Simulation summary

PBEsol gives AgCa2Sr in P4mm, tetragonal an in-plane ρλ product of 21.08 10⁻¹⁶ Ω m² and a ρ × λ parallel to the c axis of 18.93 10⁻¹⁶ Ω m².

r2SCAN predicts that HfSnSi2CGe3 in Cm has a near-Fermi-level density of states (DOS, window half-width ≈ 0.2 eV) of 0.096 states/eV per atom.

r2SCAN gives PbIn2Br2I2 in C2/m, monoclinic ((100) biaxial strain, ε = +0.8%) a unit-cell parameter a of 16.02 Å, a cell parameter along the b axis of 4.506 Å, a c of 8.287 Å, a D_calc of 5.128 g/cm^3, an average nearest-neighbour interatomic distance of 3.179 Å and a shortest center-to-vertex distance in the Pb coordination polyhedron of 3.061 Å.

MS-PBEl gives RbCrS2 in R3m (-2% biaxial strain in the (10-10) plane) a largest local spin magnetic moment μ_spin of 3.044 μB, an E_strain of 6.793 meV atom⁻¹ and an avg. in-plane stress (+ = tension) of -2.486 GPa.

PET-OMat-S (machine-learned potential) predicts that AuWZr2 in Fm-3m, cubic (remark: without LO-TO splitting) has a highest optical phonon frequency at Γ of 192 1/cm.

LC-ωPBE gives Cd2Hg2ZnSe5 in Cm (+1.5% biaxial strain in the (001) plane) a calculated E_g (direct) of 5.303 eV, an E_strain of 2.776 meV atom⁻¹ and an avg. in-plane stress (+ = tension) of 1.116 GPa.

PBEsol predicts that Ga3Mg6Si2Ge in C2, monoclinic has an E_f of -0.1 eV per atom.

PBEsol predicts that In2K in Imma, orthorhombic has a frequency of the lowest Γ-point optical mode (negative values denote imaginary frequencies) of 54.51 1/cm.

r2SCAN predicts that Zn4Pd2Ta5Zr in I4/mmm, tetragonal has a calculated band gap of 0.0 eV.

PET-OMAD-S (machine-learned potential) gives AlGa2In2Sb5 in I-4m2, tetragonal a polycrystalline shear modulus in the Voigt-Reuss-Hill approximation of 22.91 GPa, a Young's modulus E in the Hill approximation of 58.60 GPa, an elastic stiffness constant C11 of 80.11 GPa, an elastic stiffness constant C12 of 16.54 GPa, an elastic stiffness constant C13 of 34.67 GPa and an elastic stiffness constant C33 of 65.29 GPa.

HISS predicts that ZrScN2 in P4/mmm, tetragonal (-1.5% [110] uniaxial strain) has a near-Fermi-level density of states (DOS, window half-width ≈ 0.2 eV) of 0.173 states/eV per atom, an average Fermi velocity of 11.02 10⁵ m/s, an E_strain of 4.071 meV atom⁻¹ and a uniaxial stress (tension positive) of -8.008 GPa.

PBE0-1/3 predicts that TaCs3O2S2 in Imm2, orthorhombic has a calculated band gap of 5.3 eV.

PBEsol predicts that Rb3TeF in Pm-3m, cubic (+3% equibiaxial strain in (001), other strain components zero) has an E_strain of 7.699 meV atom⁻¹ and an avg. in-plane stress (+ = tension) of 1.273 GPa.

LDA gives CdNi6Ta in P4/mmm, tetragonal an E_f of -0.2 eV per atom.

TASK gives Zn2HfO4 in Imma a hole effective mass (harmonic mean over directions) of 1.456 m0.

PBEsol predicts that In4CdP4Se in R3m, rhombohedral has an electron effective mass of 0.04 m0.

HSE06 predicts that Ni5TiP in P4/mmm, tetragonal (remark: without LO-TO splitting) has a highest optical phonon frequency at Γ of 384 1/cm.

r2SCAN predicts that β-Si3N4 in P63/m (-2.25% uniaxial strain along [11-20]) has a c of 2.914 Å, a D_calc of 3.234 g/cm^3, an average nearest-neighbour interatomic distance of 1.723 Å, a shortest center-to-vertex distance in the N coordination polyhedron of 1.718 Å, a longest N–X distance (X = first-shell neighbor) of 1.739 Å and an average Poisson strain of 0.615 %. Experiment gives unstrained Si3N4 (β (hP14), P63/m) a = 7.608, c = 2.911 Å. Experiment gives unstrained Si3N4 (β, P63/m) a density of 3.1 g/cm³ (ceramic, hot-pressed).

r2SCAN predicts that BiAuNaCs in Ama2, orthorhombic has a frequency of the lowest Γ-point optical mode (negative values denote imaginary frequencies) of 23.37 1/cm.

PET-OMat-S (machine-learned potential) gives PbO2 in C2/m, monoclinic (uniaxial [010] strain of +3%, laterally clamped) (remark: without LO-TO splitting) a highest optical phonon frequency at Γ of 545 1/cm. In the lab, unstrained PbO2 (P42/mnm) shows a highest zone-centre phonon of 653 cm⁻¹ (Raman).

PET-MAD-S 1.6 (machine-learned potential) gives Al2GaAs3 in Cmc21, orthorhombic a cell volume per atom of 23 A^3/atom.

r2SCAN predicts that TaCu3S2Te2 in Cmm2, orthorhombic (+3% [010] uniaxial strain) has a frequency of the lowest Γ-point optical mode (negative values denote imaginary frequencies) of 68.89 1/cm, an average ε_∞ of 7.092 and an orientationally averaged refractive index in the long-wavelength limit of 2.663.

SCAN predicts that Ga4Ti2Zr in I4/mmm, tetragonal has a calculated band gap of 0.0 eV.

r2SCAN gives tetragonal LaOF in P4/nmm a cell volume per atom of 16 A^3/atom. In experiments on it, the volume is 16.32 Å³/atom (diffraction).